DFT results

Formula & Symmetry & System & observed & Theory & Remark & Result \\
\hline
Fe₃Hf₂Mn & No. 166 & - & - & DFT-PBEsol & - & net magnetic moment 0.89 μB per atom \\
alpha-quartz GeO2 & P3121 & -0.75% uniaxial strain along [1-100] & - & hybrid DFT (HSE06) & doubtful & hole mass (harmonic mean over directions) 3.980 m_e \\
ClH₃K₂Pd & No. 38 & - & - & DFT-PBEsol & doubtful & mean electron effective mass 0.50 electron masses \\
Zn3Al4Ga & R-3m & - & - & DFT (LDA) & - & theoretical band gap 0.00 eV \\
At₃P & No. 148 & (0001) in-plane biaxial strain of +0.75% & - & DD-PBE0 & - & theoretical smallest direct gap 1.756 eV \\
tetragonal silver indium sulfide & - & (001) in-plane biaxial strain of +1.5% & - & DFT (r2SCAN) & - & energy relative to the unstrained cell 1.377 meV/atom; mean in-plane stress, positive in tension 0.609 GPa \\
Ba₆Mo₂N₆O & No. 148 & - & - & DFT-PBEsol & - & elastic constant C13 43.97 GPa; elastic constant C33 59.31 GPa; elastic constant C44 26.52 GPa; Poisson's ratio (Hill average) 0.307; longitudinal speed of sound in a polycrystal 3.931 km/s; transverse speed of sound in a polycrystal 2.076 km/s \\
ZnSiO3 & R32 & - & ZnSiO3 (C2/c): volume 11.05 Å³/atom (diffraction) & DFT-PBEsol & - & volume 8.9 Å³ per atom \\
CdPb₄S₅ & No. 139 & - & - & DFT-PBEsol & - & theoretical smallest direct gap 0.581 eV \\
Al₂Cu₃Ni₂Ti₃ & No. 6 & - & - & DFT-PBEsol & doubtful: it relaxed to a cell whose proportions differ from the given one's by over 8% & theoretical band gap 0.00 eV \\
Sr2FeZnO6 & Fm-3m & at 9 GPa & - & r²SCAN+SOC & - & net magnetic moment 0.40 μB per atom \\
CaN₂Zr & No. 141 & - & - & DFT (r2SCAN) & - & density 5.027 g/cm³; mean distance to the nearest neighbour 2.241 Å; lattice constant a 4.691 Å; lattice constant c 9.568 Å; mean distance from the Zr site to its 6 nearest neighbours 2.303 Å \\
AsBiY₂ & No. 123 & - & - & MS2 & - & density of states within about 0.2 eV of the Fermi level 0.105 states/eV per atom \\
Be2Zn2STe3 & R3m & +1.12% shear strain between [11-20] and [0001] & - & hybrid DFT (HSE06) & - & theoretical band gap 1.68 eV \\
As₄CsN₃O₆ & No. 191 & strained +5.4% in shear between [11̄00] and [112̄0] & - & hybrid DFT (HSE06) & - & theoretical smallest direct gap 4.416 eV; energy relative to the unstrained cell 6.419 meV/atom; shear stress 2.140 GPa \\
Al₄BaCaSe₄Te₄ & No. 21 & under uniaxial strain of +1.5% in the [010] direction & - & HSEsol & - & theoretical band gap 2.82 eV \\
AlNTi₃ & No. 221 & +3.6% strain along the [001] axis, no transverse cell relaxation & - & hybrid DFT (HSE06) & - & theoretical band gap 0.00 eV \\
S₆Se₂TiW₃ & No. 166 & - & - & r²SCAN+rVV10 & - & density of states within about 0.4 eV of the Fermi level 0.514 states/eV per atom \\
GeO₈P₂Sr & No. 12 & - & - & DFT (LDA) & - & theoretical smallest direct gap 4.498 eV \\
BaLi₂Se₄Si & No. 121 & - & - & rSCAN & doubtful: it includes the strain energy of another functional's geometry & formation energy -1.40 eV per atom \\
CFeY₂ & No. 71 & (001) in-plane biaxial strain of -1% & - & DFT (r2SCAN) & - & density of states within about 0.2 eV of the Fermi level 0.501 states/eV per atom; mean Fermi velocity 3.573 10⁵ m/s; spin polarisation near the Fermi level -3.05 %; largest spin moment on one atom 1.593 μB \\
K2TeCl4Br2 & I4/mmm & - & - & hybrid DFT (HSE06) & - & volume 32.1 Å³ per atom \\
Co₂TiZr & No. 225 & - & - & DFT (LDA) & - & density of states within about 0.2 eV of the Fermi level 1.343 states/eV per atom; mean Fermi velocity 3.157 10⁵ m/s; largest spin moment on one atom 0.000 μB \\
zinc-blende copper(I) bromide & - & - & longitudinal speed of sound 3.33 km/s (single crystal, low temperature, resonant Brillouin scattering), Debye temperature 207 K (300 K) & DFT (r2SCAN) & - & Poisson's ratio (Hill average) 0.392; longitudinal speed of sound in a polycrystal 3.520 km/s; transverse speed of sound in a polycrystal 1.487 km/s; elastic Debye temperature 176.9 K \\
Al₅Co₂ & No. 166 & spin-paired calculation & Al5Co2 (P63/mmc): density 4.329 g/cm³ (X-ray) & DFT-PBEsol & - & lattice constant a 2.753 Å; lattice constant c 43.68 Å; density 4.392 g/cm³; mean distance to the nearest neighbour 2.524 Å \\
beta-tin & No. 141 & strained +6.75% in shear between [110] and [001] & - & DFT (r2SCAN) & - & mean distance to the nearest neighbour 3.029 Å; shortest distance from Sn to its first shell of neighbours 3.029 Å; longest distance from Sn to its first shell of neighbours 3.217 Å \\
CCl₃F & No. 62 & - & - & r²SCAN+D3(BJ)+SOC & - & theoretical band gap 5.22 eV \\
LaCmBr₃Cl₃ & No. 174 & - & - & r²SCAN50 & - & net magnetic moment 0.88 μB per atom \\
Ag₃Cu₄Pt & No. 25 & - & - & DFT-PBEsol & - & formation energy 0.03 eV per atom \\
AsPtS & No. 198 & lattice parameters set to PtSbS values & - & DFT (r2SCAN) & - & mean distance to the nearest neighbour 2.422 Å; mean distance from the As site to its 4 nearest neighbours 2.516 Å \\
As₇BiS₁₂ & No. 6 & - & - & rVV10 & - & volume 23.2 Å³ per atom \\
bct indium & - & under uniaxial strain of +3% in the [001] direction & unstrained In (I4/mmm): refractive index 1.29 (at 600 nm, 298 K) & SCAN & - & reflectance at 589 nm 87.75 %; refractive index at 589 nm 1.310; extinction coefficient at 589 nm 6.118; refractive index at 193 nm 0.142; extinction coefficient at 193 nm 1.835 \\